- RbBaTaS4 (Pnma): DFT-HSE06 calculated band gap Eg 3.37 eV
- Zr3O (P6322): DFT-r2SCAN D_calc 6.70 g cm⁻³, decomposition energy ΔEd (compound minus competing phases) 7 meV/atom, cohesive energy Ec 6.49 eV atom⁻¹, electronic density of states at the Fermi level N(EF) 0.69 per eV per atom
- LuTiO3 perovskite: r²SCAN+U mean free path at which the normalized cumulative κph reaches 0.5 at 300 K in r²SCAN+U BTE calculations 31.9 nm, r2SCAN+U BTE 4ph share of heat-carrying phonon scattering at T = 300 K 9.0 %, proportion of r2SCAN+U κ_lat remaining with grain-boundary scattering in 50 nm grains at 300 K 62.8 %
- Gd2ZrO5 (Pnma): DFT-r2SCAN (remark: the magnetic order is undecided) net spin moment 0.00 μ_B/atom
- L21 Co2TaAl: G0W0@PBEsol G0W0/PBEsol hot-electron lifetime at 2 eV 6.3 fs, electron inelastic mean free path at 2 eV (G0W0 on top of PBEsol) 2.1 nm, electron inelastic mean free path at 5 eV (G0W0 on top of PBEsol) 1.3 nm, G0W0/PBEsol hot-hole lifetime at 2 eV 6.1 fs, hole IMFP at 2 eV from PBEsol-based G0W0 1.1 nm, ratio of majority-spin to minority-spin electron inelastic mean free paths at 2 eV (G0W0 on PBEsol) 1.74
- MoTcB (Cmcm): DFT-r2SCAN enthalpy of formation -0.28 eV atom⁻¹
- HoRh3Ge7(01-18) (R-3c): r²SCAN+rVV10 E_vac − EF 4.55 eV
- TlCrO3 (Pnma): r²SCAN+U+rVV10 site magnetic moment (max.) 2.40 Bohr magnetons, magnetic polarization J 0.00 T, ferromagnetic stabilization energy relative to the lowest competing magnetic order -23 meV per magnetic atom; vs measured: ordered moment 2.46 μB (for Cr, at 1.5 K, by neutron diffraction, on a polycrystal)
- Ba2SbBr (R-3m): r²SCAN+rVV10 BTE-calculated LTC along the a axis at 300 K using r2SCAN 1.79 W/m·K, κ_lat,b (300 K, BTE, r2SCAN) 1.79 W/m·K, c-axis phonon thermal conductivity κph at T = 300 K (Boltzmann transport equation, r²SCAN meta-GGA) 1.01 W/m·K, κ-weighted median phonon MFP (r2SCAN, BTE, 300 K) 15.6 nm, isotope-pure κph at T = 300 K, averaged over directions (BTE, r2SCAN) 1.54 W/m·K, four-phonon contribution to the total scattering rate of heat-carrying phonons at 300 K (BTE, r2SCAN) 18.3 %
- Cu2BeGeS4 (I-42m), bands: hse06, direction: fastest, kelvin: 300, field: 100, length: 50, screening: 0.0072: ensemble Monte Carlo (on r²SCAN's valleys corrected by HSE06, with an input set by hand) (remark: with an input chosen by hand) electron peak velocity v_peak 0.83 10⁷ cm/s, electric field to reach 90% of the maximum electron drift velocity 63 kV/cm, (v_peak − vd(2E_peak))/v_peak for electrons 5 %, electron drift velocity under an applied field of 100 kV/cm 0.82 10⁷ cm/s, average electron energy at 100 kV/cm 0.103 eV, electron v_avg from x = 0 to 50 nm under an applied field of 100 kV/cm 0.84 10⁷ cm/s
- gamma-bismuth stannate(331): DFT-r2SCAN (remark: may be polar) surface energy per unit area 1.07 J m-2
- rock-salt ScSe (Fm-3m), at: L: r²SCAN, harmonic lowest Γ-point optical phonon frequency (r2SCAN, negative if imaginary) 237 cm⁻¹, ω_max(Γ) (r2SCAN, no LO-TO splitting) 237 cm⁻¹, lowest cell-doubling phonon frequency (r2SCAN, negative if imaginary) 38 cm⁻¹, r2SCAN imaginary soft-mode frequency (most negative value, 0 if none) 0 cm⁻¹, highest phonon frequency calculated with r2SCAN 239 cm⁻¹, average phonon frequency (r2SCAN) 154 cm⁻¹
- BaAu2O4 (I41/a): r²SCAN+U net spin moment 0.00 μ_B/atom
- Pd5InAl2(101) (I4/mmm): DFT-r2SCAN E_vac − EF 4.50 eV
- Li2SnSiS4 (I-42m): G0W0@r²SCAN (with r²SCAN's spin-orbit coupling added) calculated spin-orbit-corrected G0W0 minimum direct gap 2.73 eV, calculated difference between the direct and fundamental band gaps (G0W0+SOC) 0.03 eV
- lead squarate (I4/mcm): DD-RSH-CAM with spin-orbit coupling calculated DD-RSH-CAM Eg(min. direct) − Eg(fundamental) 0.25 eV
- Sr2CaTeO6 (P21/c): r²SCANh ε∞ 3.32, frequency of the lowest-lying optic mode at the zone centre 92 cm⁻¹, highest zone-centre vibrational frequency including the LO shift 752 cm⁻¹
- Fe5Ir (Cmmm): DFT-r2SCAN volume per atom 12.4 Å³ per atom
- Dy3SbO3 (C2/m): r²SCAN0 (remark: 4f levels left out) calculated minimum vertical gap between the valence and conduction bands 2.28 eV
- magnesium aluminate(101) (P21/m): DFT-r2SCAN ionisation energy 5.91 eV
- PbSnTe2 (R-3m): DFT-HSE06 calculated minimum vertical gap between the valence and conduction bands 0.66 eV
- Ca3Mo2O7 (Cc): Boltzmann equation in r²SCAN+U relative contribution of phonon coherences to the lattice thermal conductivity at 300 K (BTE, r2SCAN+U) 13.17 %, mode-averaged phonon linewidth normalized by frequency at 300 K in r2SCAN with a Hubbard U correction 1.9 %
- V6MnGe (Pm-3): DFT-r2SCAN net spin moment 0.01 μ_B/atom
- skutterudite cobalt triantimonide: r²SCAN+rVV10 D_calc 7.68 g cm⁻³, decomposition energy ΔEd (compound minus competing phases) -67 meV/atom, cohesive energy Ec 3.50 eV atom⁻¹; vs measured: density 7.64 g/cm³ (skutterudite, 298 K, X-ray density)